formula  symmetry  system  method  remark  result  measured
PtP2O2  R-3m  -  vdW-DF3-opt2  -  DOS within ~0.2 eV of EF 0.263 states/eV per atom  -
CHF₃  P6₃, No. 173  external pressure of 8 GPa  r2SCAN+rVV10  -  electron effective mass m* 2.24 m₀  -
L12 ZrAl₃  Pm-3m, No. 221  -  SevenNet-l3i5 (machine-learned potential)  -  volume per atom 17.3 Å³/atom  ZrAl3 (I4/mmm): volume 17.28 Å³/atom (diffraction)
NiGeO3  Cmcm  -  hybrid DFT (HSE06)  -  magnetic moment 0.40 μB per atom  -
HfCoNiSi₂  Cccm, No. 66  -  DFT (r2SCAN)  -  formation energy -0.74 eV/atom  -
La₃AsS₃  P2₁/m, No. 11  -  PET-MAD-S 1.6 (machine-learned potential)  -  formation energy -2.30 eV/atom  -
ordered In₀.₈Al₀.₂Sb  R-3m, No. 166  -  hybrid DFT (HSE06)  -  formation energy 0.00 eV/atom  -
Zn₂Fe₃Ge  R-3m, No. 166  collinear up-up-down state  MS-B86bl  doubtful  ΔE vs. the FM-start solution 175.1 meV per Fe atom  -
Hf3Ta2N5  C2/m  -  DFT (r2SCAN)  -  DOS within ~0.2 eV of EF 0.276 states/eV per atom  -
La₂Ni₄RhB₄  Fmmm, No. 69  -  AM05  -  DOS within ~0.4 eV of EF 0.574 states/eV per atom  -
Er₂CuO₄  I4/mmm, No. 139  -  PBEsol+DMFT  -  largest long-lived d-shell local moment in the paramagnetic state 0.239 μ_B; highest instantaneous on-site magnetic moment of the d electrons 0.800 μ_B; quasiparticle mass renormalization 2.121  -
TaReGe  P-62m, No. 189  -  MS-B86bl  doubtful: it includes the strain energy of another functional's geometry  formation energy -0.20 eV/atom  -
As₂TeSeBr₂  Pm, No. 6  Pm configuration, 62% heteroatomic pairs  PET-OMat-S (machine-learned potential)  doubtful: it includes the strain energy of another functional's geometry  E − E(Pm order, 46% unlike pairs) 128.5 meV/atom  -
U₃ReO₁₂  Im-3m, No. 229  -  DFT-PBEsol  doubtful  shortest center-to-vertex distance in the Re coordination polyhedron 1.895 Å; distance from Re to its farthest first-shell neighbor 1.895 Å  -
SrMgAg5  I-4m2  +0.5% biaxial strain in the (001) plane  AM05  -  calculated band gap 0.00 eV  -
Os₂CoGe  F-43m, No. 216  -  TASK  -  calculated band gap 0.00 eV  -
ordered PbSe₀.₇₅Te₀.₂₅  P2/c, No. 13  -  MACE-MPA-0 (machine-learned potential)  -  volume per atom 31.6 Å³/atom  -
C₃H₆CrN₂O₆  P2₁/m, No. 11  -  hybrid DFT (HSE06)  -  calculated direct band gap 2.876 eV  -
Ca₂MgSO₆  Fm-3m, No. 225  -  DFT-PBEsol  -  calculated band gap 2.87 eV  -
Mn₂Cu₉Sb  P4/mmm, No. 123  -  DFT (r2SCAN)  -  calculated band gap 0.00 eV  -
C₈H₇PO₂  P2₁, No. 4  -  r2SCAN+D3(BJ)  -  density 1.437 g/cm³; mean distance to the closest neighbouring atom 1.175 Å; unit cell dimension a 4.098 Å; cell length b 7.535 Å; length of lattice vector c 12.58 Å; conventional unit cell angle β 98.61 °  -
Cs₂Rb₂KCuP₂  R-3m, No. 166  -  DFT (r2SCAN)  -  formation energy -0.33 eV/atom  -
Sr3HfSnO7  I4mm  -  DFT-PBEsol  -  calculated direct band gap 3.406 eV  -
SrTaO3  Pm-3m  on the lattice of SrVO3  r2SCAN+rVV10  -  DOS within ~0.2 eV of EF 0.182 states/eV per atom  -